DFT results

[Tersoff (force field)] gallium arsenide (P4_2/mnm, #136), biaxially strained by +1.2% in the (001) plane: mean atomic volume = 24.2 Å^3/atom; vs experiment: unstrained GaAs (F-43m): volume 22.59 Å³/atom (diffraction)
[r2SCAN] Sr4Sb2O (I4mm), -2% uniaxial strain along [001]: lowest optical phonon frequency at Γ (imaginary shown as negative) = 54.88 cm^-1, average electronic part of the relative permittivity = 7.190, mean long-wavelength refractive index = 2.681
[r2SCAN] tetragonal germanium phosphide (I4mm, #107): phonon-limited basal-plane resistivity at 300 K = 4.516 μΩ·cm, c-axis resistivity due to electron-phonon scattering at 300 K = 36.43 μΩ·cm, electron-phonon interaction constant lambda = 0.358, electronic MFP λ_e (T = 300 K) = 18.06 nm
[PBEsol+D3] K4H2ClBr (P2/m, #10): θ_D^el = 219.8 K
[r2SCAN] SnGe (P-6m2, #187), uniaxial strain ∥ [0001]: +1.5%: mean lateral strain ε_lat = -0.218 %
[PET-MAD-S 1.6 (machine-learned potential)] SrCu2SiS4 (I-42m, #121): bulk modulus B = 65 GPa
[rVV10] HgGeS (P3m1, #156), biaxially strained by -2.4% in the (0001) plane: mean atomic volume = 25.9 Å^3/atom
[PBEsol] BaSrMn2Sn2Sb2 (Amm2, #38): ΔH_mix relative to BaMnSnSb (Cmcm) and SrMnSnSb (Cmcm) = 1.509 meV/atom, VRH Poisson's ratio = 0.322, longitudinal acoustic velocity (polycrystalline average) = 3.526 km s⁻¹, v_t (polycrystal) = 1.808 km s⁻¹, θ_D^el = 201.8 K
[vdW-DF] NbSe2H (R3m, #160), using the NbS2H cell parameters: theoretical E_gap = 1.25 eV
[rVV10] Sn2MoSiO6 (R3, #146): magnetic moment = 0.20 μB per atom
[PBEsol] In3Ga3N5As (P3m1, #156): density of states within about 0.4 eV of the Fermi energy = 0.172 states/eV per atom
[r2SCAN] ScTi2Nb3Mo3Ga3 (Cmm2, #35): average nearest-neighbor distance around Sc (CN = 14) = 2.984 Å
[PET-OMAD-S (machine-learned potential)] CdSb2 (I4_122, #98): shear modulus (VRH average) = 14.68 GPa, aggregate Young's modulus Y (VRH) = 38.47 GPa, elastic modulus C11 = 40.26 GPa, elastic modulus C12 = 27.59 GPa, elastic modulus C13 = 28.45 GPa, elastic modulus C33 = 60.88 GPa
[r2SCANh] CdI2-type hafnium disulfide: theoretical E_gap = 1.90 eV; vs experiment: band gap 1.7 eV
[LDA] CdHgZn2TeSe3 (Cm, #8) (remark: doubtful: it includes the strain energy of another functional's geometry): formation energy = -0.41 eV atom⁻¹
[optB86b-vdW] ZrAlB4 (Pmmm), 1 + 1 superlattice: mean atomic volume = 9.4 Å^3/atom
[PBEsol] Al4GeAs2Se (I-42m, #121) (remark: doubtful: two programs disagree under PBEsol): mean atomic volume = 23.2 Å^3/atom
[PBEsol] Sc4P3N (Pm-3m, #221): formation energy = -1.42 eV atom⁻¹
[LDA+SOC] WMoGeSi3 (P4/mmm): density of states within about 0.4 eV of the Fermi energy = 0.145 states/eV per atom
[Tersoff (force field)] GeSi7 (I-42m, #121), (001) biaxial strain, ε_∥ = +3%, ε_⊥ = 0: E(ε) − E(0) = 22.83 meV/atom, avg. in-plane stress (+ = tension) = 5.633 GPa
[DD-r2SCANH] CaZn3S4 (Amm2, #38): theoretical E_gap = 3.75 eV
[LDA] YAgSe2 (P2/m, #10): effective mass of electrons = 0.37 m₀
[HSEsol] FePt2Ni (P4/mmm, #123), uniaxial strain ∥ [001]: -2.25% (remark: without LO-TO splitting): top zone-centre optical mode = 251 cm^-1
[vdW-DF3-opt2] Ta2Ti3Ir (R-3m): mean atomic volume = 16.4 Å^3/atom